Simulation summary

TaGeSi (P3212) by GGA-PBE → average volume per atom 15.5 Å³/atom
InGa3O6 (Cm) by GGA-PBEsol → average volume per atom 11.5 Å³/atom
Ba4GdAs2P2 (Cmce) by PBE+U → magnetic moment 0.81 μ_B/atom
Ca3PbF8 (#123), +1.8% shear, axes [110] and [001] by GGA-PBE → average nearest-neighbor distance ⟨d_NN⟩ 2.407 Å, shortest F–neighbor distance in the first coordination shell 2.394 Å, longest F–neighbour distance in the first coordination sphere 2.819 Å
ordered In0.875Ga0.125Te0.5Se0.5 (#6), [100] axis strained uniaxially by -2% by PBE0@PBE → theoretical smallest direct gap 1.426 eV
SnGe7Si4 (P3m1) by LDA → formation enthalpy 0.07 eV per atom
Ag3Cu3Sn2 (#6), [001] axis strained uniaxially by +2% by r²SCAN → a 4.825 Å, b-axis length 4.507 Å, length of lattice vector c 6.107 Å, crystallographic density D_x 9.399 g/cc, average nearest-neighbor distance ⟨d_NN⟩ 2.730 Å, shortest Sn–neighbor distance in the first coordination shell 2.691 Å
NiSi (Pmmn), -1.2% biaxial strain in the (100) plane by PET-MAD-S 1.6 (machine-learned potential) → lowest q = 0 optical phonon frequency ν_opt (minus sign if imaginary) 185.3 cm-1
HgTe (#154) by r²SCAN → effective mass of electrons 0.45 m₀ [experiment: HgTe (phase not stated): electron mass = 0.03 m_e (weighted average over directions)]
InTe (P63/mmc) by r2SCAN+rVV10+SOC → average volume per atom 35.9 Å³/atom [experiment: InTe (Fm-3m): volume = 29.22 Å³/atom (diffraction)]
ordered Ge0.25Si0.75 (#160), at 1.5 GPa by GFN1-xTB (tight binding) (remark: without LO-TO splitting) → ω_max(Γ) 458 cm-1 [experiment: Ge0.25Si0.75 (diamond-type random alloy, Fd-3m): highest zone-centre phonon = 502 cm⁻¹ (film, 300 K, Raman scattering)]
ordered GaTe0.5Se0.5 (#187) by PBE+D3(BJ) → average volume per atom 27.2 Å³/atom
ordered Sn0.5Si0.5O2 (#65), lattice parameters set to SnGeO4 values by GW (G₀W₀@PBE) → theoretical smallest direct gap 2.807 eV
CoNi2Cu (#160) by WC → magnetic moment 0.67 μ_B/atom
PdAg3 (#58) by vdW-DF-cx (remark: doubtful: it includes the strain energy of another functional's geometry) → formation enthalpy -0.02 eV per atom
MgI2 (R-3m) by LDA → theoretical E_g 3.07 eV
CrCl2 (#34), (001) biaxial strain, ε = -2.4% by GGA-PBEsol → longest Cl–neighbour distance in the first coordination sphere 2.369 Å, relative change in the (001) interplanar spacing 1.039 %
ZrTa3Nb4N8 (#156), (0001) biaxial strain, ε = -0.75% by WC → N(E) within ~0.4 eV of E_F 0.232 states/eV per atom
ordered In0.75Al0.25N (#6) by GGA-PBEsol → theoretical smallest direct gap 0.365 eV
CuO (Fm-3m) by GGA-PBEsol → N(E) within ~0.4 eV of E_F 0.718 states/eV per atom, polycrystalline shear modulus in the Voigt-Reuss-Hill approximation 41.49 GPa, polycrystalline Young's modulus (Hill) 116.6 GPa, VRH Poisson's ratio 0.406, polycrystalline longitudinal elastic wave velocity v_l 6.000 km/s, S-wave velocity of the polycrystalline material 2.390 km/s [experiment: CuO (C2/c): shear modulus = 47 GPa (polycrystal, measured elastic data extrapolated to full density), Young's modulus = 125 GPa (polycrystal, measured elastic data extrapolated to full density), Poisson's ratio = 0.31 (polycrystal, measured elastic data extrapolated to full density)]
ordered MoS0.5Te1.5 (#164), (0001) biaxial strain, ε = -0.75% by rev-vdW-DF2 → energy difference ΔE with respect to the unstrained lattice 1.511 meV per atom, mean in-plane normal stress in the tension-positive convention -1.303 GPa
LiAlI4 (#115) by r2SCAN+rVV10 → average volume per atom 33.9 Å³/atom
Fe3Sn (Fm-3m) by GGA-PBEsol (remark: doubtful: it includes the strain energy of another functional's geometry) → formation enthalpy 0.05 eV per atom
Ta2Nb2VMoN6 (P-6), +1% uniaxial strain along [0001] by r²SCAN → a 5.145 Å, length of lattice vector c 5.787 Å, crystallographic density D_x 9.745 g/cc, average nearest-neighbor distance ⟨d_NN⟩ 2.059 Å, shortest Nb–neighbor distance in the first coordination shell 2.154 Å, longest Nb–neighbour distance in the first coordination sphere 2.173 Å
ordered Hf0.5Zr0.5O2 (#119), +1.5% shear, axes [110] and [001] by HSE06+D3(BJ)-ATM → theoretical smallest direct gap 5.943 eV
BiSbSeTe2, 2D slab by GGA-PBE → lowest q = 0 optical phonon frequency ν_opt (minus sign if imaginary) 38.08 cm-1
ordered ZnMo0.5W0.5O4 (#82) by HSE06@PBE → theoretical smallest direct gap 4.811 eV
ordered InSe0.5S0.5 (#160) by PET-OMAD-S+D3(BJ) (machine-learned potential) (remark: without LO-TO splitting) → ω_max(Γ) 275 cm-1
PbSiGe2 (#156), -2.25% axial strain along [0001] at fixed cross-section by SevenNet-0 (machine-learned potential) → energy difference ΔE with respect to the unstrained lattice 3.011 meV per atom, tension-positive uniaxial stress -1.589 GPa
MnSn2 (#140), (100) biaxial strain, ε = -0.75% by GGA-PBEsol → average volume per atom 18.5 Å³/atom [experiment: unstrained MnSn2 (I4/mcm): volume = 20.13 Å³/atom (diffraction)]
In6TeS2Se3, 2D slab, biaxial in-plane strain ε = -1.2% by PET-MAD-S 1.6 (machine-learned potential) → energy difference ΔE with respect to the unstrained lattice 2.302 meV per atom, average in-plane stress (tensile positive) -0.909 N/m
Co4NiSi10 (C2/m), -2.4% uniaxial strain along [010] by optB88-vdW → N(E) within ~0.4 eV of E_F 0.299 states/eV per atom, energy difference ΔE with respect to the unstrained lattice 4.330 meV per atom, tension-positive uniaxial stress -4.229 GPa